We ran PBE+D3 on α-tin(II) oxide in P4/nmm, no. 129 (+3.6% equibiaxial strain in (001)) and found that its volume is 19.3 Å^3/atom. Experiment gives unstrained SnO (P4/nmm) a volume of 17.48 Å³/atom (diffraction).
When Cd3SeTe2 in P3m1, no. 156 is calculated with bond-order (force field), the volume is 31.7 Å^3/atom.
We ran AM05 on BaSrZr2O6 (barium strontium zirconium oxide) in Pmm2, no. 25 and found that its volume is 14.5 Å^3/atom.
We ran PBE on distrontium copper trioxide in Immm, no. 71 (-2.4% equibiaxial strain in (001)) and found that its volume is 14.5 Å^3/atom. Experiment gives unstrained Sr2CuO3 (Immm) a volume of 14.54 Å³/atom (diffraction).
We ran rev-vdW-DF2 on MoB in I41/amd and found that its volume is 10.3 Å^3/atom. In the lab, it shows a volume of 10.23 Å³/atom (diffraction).
When ordered Zr0.5Ti0.5N in P-6m2, no. 187 (-0.75% equibiaxial strain in (0001)) is calculated with PET-OMAD-S (machine-learned potential), the volume is 10.4 Å^3/atom.
When vacancy-ordered double perovskite cesium hexaiodoplatinate(IV) is calculated with PBE, the volume is 41.7 Å^3/atom. Measurements on it find a volume of 40.73 Å³/atom (diffraction).
When BeZnSeTe in P3m1, no. 156 (+1.5% equibiaxial strain in (0001)) is calculated with PBEsol, the volume is 22.8 Å^3/atom.
We ran r2SCAN on CuIn2SnO6 in P-6m2 (at 20 GPa) and found that its volume is 11.4 Å^3/atom.
When monoclinic titanium(II) oxide (-2% equibiaxial strain in (001)) is calculated with PET-MAD-S 1.6 (machine-learned potential), the volume is 10.4 Å^3/atom. In the lab, unstrained TiO (C2/m) shows a volume of 10.80 Å³/atom (diffraction).
When ordered Mg0.5Zn0.5Te in P3m1, no. 156 (+1.5% equibiaxial strain in (11-20)) is calculated with revPBE, the volume is 33.4 Å^3/atom.
We ran SevenNet-0 (machine-learned potential) on ScInAl2O6 (scandium indium aluminum oxide) in R3, no. 146 (-1% equibiaxial strain in (10-10)) and found that its volume is 10.2 Å^3/atom.
We ran MACE-MPA-0 (machine-learned potential) on MgCdAlGa3Se8 in R3m and found that its volume is 23.5 Å^3/atom.
We ran SevenNet-l3i5 (machine-learned potential) on ordered Cd0.5Zn0.5O in P3m1, no. 156 (-1.5% equibiaxial strain in (0001)) and found that its volume is 14.4 Å^3/atom.
We ran r2SCAN on Nb5MoC3B3 in P3m1, no. 156 (2.5 GPa) and found that its volume is 11.5 Å^3/atom.
We ran SevenNet-l3i5 (machine-learned potential) on La2CoO4 in I4/mmm (+1% biaxial strain in the (001) plane) and found that its volume is 14.0 Å^3/atom. In the lab, unstrained La2CoO4 (Cmce) shows a volume of 13.50 Å³/atom (diffraction).
When Zr3CN2 in C2/m, no. 12 (C2/m configuration, 56% heteroatomic pairs) is calculated with PET-OMat-S (machine-learned potential), the volume is 12.4 Å^3/atom.
We ran LDA on Na3TaNb2O9 (sodium tantalum niobium oxide) in Amm2, no. 38 and found that its volume is 12.1 Å^3/atom.
We ran PBEsol+D3(BJ) on Mg3CTe in Pm-3m, no. 221 (+0.8% equibiaxial strain in (001)) and found that its volume is 17.6 Å^3/atom.
We ran PBEsol on Ca2Ti2MnO8 (calcium titanium manganese oxide) in C2/m, no. 12 (+1% equibiaxial strain in (001)) and found that its volume is 11.9 Å^3/atom.
We ran PBEsol on HfNbC2 (hafnium niobium carbide) in P4/mmm, no. 123 and found that its volume is 11.6 Å^3/atom.
When Mg2CdSn5O8 in Pm (at 6 GPa) is calculated with r2SCAN+D3(BJ), the volume is 15.1 Å^3/atom.
When CdHg2ZnTe4 in Pmm2 (-1.2% uniaxial strain along [001]) is calculated with r2SCAN, the volume is 33.5 Å^3/atom.
We ran SevenNet-0 (machine-learned potential) on RuIrPtNi in Pmmm and found that its volume is 13.8 Å^3/atom.
We ran PBEsol on Co3GeSi4 in R3, no. 146 and found that its volume is 12.0 Å^3/atom.
When Nb3TiO8 (niobium titanium oxide) in P2/m, no. 10 (-0.75% strain applied along the [001] axis) is calculated with PBEsol, the volume is 11.3 Å^3/atom.
We ran PBE+D3(BJ) on SnSSe in P-3m1 and found that its volume is 24.0 Å^3/atom.
We ran PBEsol on ZnNi2O4 (zinc nickel oxide) in Imma, no. 74 and found that its volume is 9.7 Å^3/atom.
When 8H-zinc(II) sulfide is calculated with PBEsol, the volume is 19.2 Å^3/atom. Experimentally, it has a volume of 19.71 Å³/atom (8-layer polytype, diffraction).
We ran PBEsol on Pb3ZrTi2O9 (lead zirconium titanium oxide) in Pm, no. 6 and found that its volume is 13.2 Å^3/atom.
When Ru2Ni2Cu intermetallic in C2/m, no. 12 is calculated with PBEsol, the volume is 11.9 Å^3/atom.
We ran PBE on ordered Mg0.75Zn0.25O in Pm-3m, no. 221 (+1% strain applied along the [110] axis) and found that its volume is 9.8 Å^3/atom.